Simulation summary

At the r2SCAN level, TiPt2PdSi4 (Pm) shows a ΔEf of -0.58 eV/atom. According to r2SCAN, L12 Fe3Pt (Pm-3m) (-1% biaxial strain in the (001) plane) has an average volume per atom of 13.2 Å3/atom. Experimentally, unstrained Fe3Pt (Pm-3m) has a volume of 14.49 Å³/atom (diffraction). According to PBEsol, o-HfO2 (Pca21) ([100] axis strained uniaxially by +2.4%) has a theoretical lowest direct band-gap energy E_dir of 4.498 eV. Experiment gives unstrained HfO2 (phase not stated) a smallest direct gap of 5.9 eV. At the PBEsol level, TaTi2PdSi4 (Pmmm) shows an electronic DOS in a window of about ±0.2 eV centered on the Fermi energy of 0.697 states/eV per atom.